In the lab, AlNaSi2O6 (C2/c) shows a bulk modulus of 143 GPa (single crystal, single-crystal sound velocities). We ran r²SCAN on jadeite (AlNaSi2O6) and found that its B_0 is 139 GPa. We ran r²SCAN+rVV10 on Ga6CdCu2Ti3 (space group P4/mmm) and found that its B_0 is 125 GPa.